Calculated properties

Crystal	Space group	Case	measured	Theory	Result
NaRbCO3	P3m1	-1.5% uniaxial strain along [0001]	-	PBEsol	lattice constant a 5.568 Å; lattice constant c 6.993 Å; density 2.980 g/cm³; mean distance to the nearest neighbour 1.751 Å; shortest distance from Na to its first shell of neighbours 2.406 Å; longest distance from Na to its first shell of neighbours 3.420 Å
intermetallic Ti3Sn	Pm-3m	-	Ti3Sn (P63/mmc): density = 6 g/cm³	PBEsol	lattice constant a 4.111 Å; density 6.271 g/cm³; mean distance to the nearest neighbour 2.907 Å
ordered Sn0.5Si0.5O2	Cmmm	+1.5% biaxial strain in the (010) plane	-	PBEsol	lattice constant a 6.370 Å; lattice constant b 6.416 Å; lattice constant c 3.001 Å; density 5.709 g/cm³; mean distance to the nearest neighbour 1.863 Å; shortest distance from Sn to its first shell of neighbours 2.049 Å
intermetallic MoAl	Cmmm	-	-	r2SCAN	lattice constant a 3.279 Å; lattice constant b 4.336 Å; lattice constant c 4.257 Å; density 6.746 g/cm³; mean distance to the nearest neighbour 2.687 Å; shortest distance from Al to its first shell of neighbours 2.687 Å
Fe2SbTe	P-6m2	+0.8% uniaxial strain along [0001]	-	PBEsol	lattice constant a 3.958 Å; lattice constant c 4.976 Å; density 8.881 g/cm³; mean distance to the nearest neighbour 2.542 Å; shortest distance from Sb to its first shell of neighbours 2.603 Å; longest distance from Sb to its first shell of neighbours 2.603 Å
bcc iron	Im-3m	-	a = 2.86 Å (bcc, 298 K), density = 7.8 g/cm³ (bcc)	PBEsol	lattice constant a 2.787 Å; density 8.568 g/cm³; mean distance to the nearest neighbour 2.414 Å; shortest distance from Fe to its first shell of neighbours 2.414 Å; longest distance from Fe to its first shell of neighbours 2.414 Å
strontium iron iodide Sr2FeI6	Fm-3m	-	-	LDA	lattice constant a 10.44 Å; density 5.803 g/cm³; mean distance to the nearest neighbour 2.791 Å; shortest distance from I to its first shell of neighbours 2.534 Å; longest distance from I to its first shell of neighbours 2.534 Å
lithium tantalum niobium sulfide Li2TaNbS6	R3	+1% biaxial strain in the (0001) plane	-	PBE	lattice constant a 6.378 Å; lattice constant c 16.81 Å; density 4.040 g/cm³; mean distance to the nearest neighbour 2.378 Å; shortest distance from Ta to its first shell of neighbours 2.333 Å; longest distance from Ta to its first shell of neighbours 2.607 Å
zinc indium oxide Zn2In2O5	P6_3/mmc	+1% biaxial strain in the (0001) plane	unstrained Zn2In2O5 ((1,2)-type, P63/mmc): a = 3.376, c = 23.15 Å	PBEsol	lattice constant a 3.470 Å; lattice constant c 22.59 Å; density 6.211 g/cm³; mean distance to the nearest neighbour 2.023 Å; shortest distance from O to its first shell of neighbours 1.957 Å; longest distance from O to its first shell of neighbours 2.171 Å
half-Heusler BiPtLu	F-43m	-	a = 6.578 Å (single crystal, X-ray diffraction)	PBE	lattice constant a 6.680 Å; density 12.90 g/cm³; mean distance to the nearest neighbour 2.893 Å
yttrium scandium aluminum nitride YSc3AlN5	Imm2	-	-	r2SCAN	lattice constant a 3.163 Å; lattice constant b 4.590 Å; lattice constant c 15.89 Å; density 4.617 g/cm³; mean distance to the nearest neighbour 2.195 Å; shortest distance from Y to its first shell of neighbours 2.296 Å
Mg5Zn2O7	C2/m	+1.5% uniaxial strain along [010]	-	r2SCAN	lattice constant a 9.419 Å; lattice constant b 4.284 Å; lattice constant c 6.645 Å; density 4.557 g/cm³; mean distance to the nearest neighbour 2.092 Å; shortest distance from O to its first shell of neighbours 2.085 Å